Simulation summary

- monoclinic BAl₂N₃ (Cc), biaxially strained by -1% in the (100) plane: PBE0-1/3 calculated smallest direct gap 6.035 eV
- rhombohedral Hf₃N₄ (trihafnium tetranitride) (R-3m): r2SCAN minimum optical phonon frequency ω_min at the Γ point (imaginary modes negative) 58.69 cm-1
- beta-magnesium pyrovanadate: r2SCAN minimum optical phonon frequency ω_min at the Γ point (imaginary modes negative) 68.65 cm-1, ε∞ (isotropic average) 3.760, n_avg (long-wavelength limit, mean over directions) 1.939
- monoclinic Sr₂SiF₈ (C2/m), +3% [001] uniaxial strain: PBEsol minimum optical phonon frequency ω_min at the Γ point (imaginary modes negative) 75.89 cm-1
- monoclinic Gd₂La₂O₃N (Pm): r2SCAN magnetic moment 1.7 μB per atom
- tetragonal Sr₄NiPtZn₂N₂ (I4/mmm): PBEsol volume 21 Å³/atom
- rhombohedral Ag₃AsO₄ (trisilver arsenate) (R3c): PBEsol volume 14 Å³/atom [experiment: Ag3AsO4 (P-43n): volume = 14.31 Å³/atom (diffraction)]
- tetragonal BaO2 (I4/mmm), -0.75% uniaxial strain along [001]: MACE-MPA-0 (machine-learned potential) volume 17 Å³/atom [experiment: unstrained BaO2 (I4/mmm): volume = 16.33 Å³/atom (diffraction)]
- NiAs-type IrSn, biaxially strained by +1% in the (11-20) plane: PBEsol volume 19 Å³/atom [experiment: unstrained IrSn (P63/mmc): volume = 19.05 Å³/atom (diffraction)]
- trigonal ordered In₀.₃₇₅Ga₀.₆₂₅P (P3m1): PBEsol S-wave velocity of the polycrystalline material 3.067 km s⁻¹, ΘD (elastic) 362.3 K
- Hf4ZnGa (I422): PET-MAD-S 1.6 (machine-learned potential) bulk modulus B0 105 GPa
- tetragonal PtSiP₂ (P-4m2): r2SCAN-L near-Fermi-level density of states (DOS, window half-width ≈ 0.2 eV) 0.283 states/eV per atom, mean magnitude of the group velocity on the Fermi surface 5.793 10⁵ m/s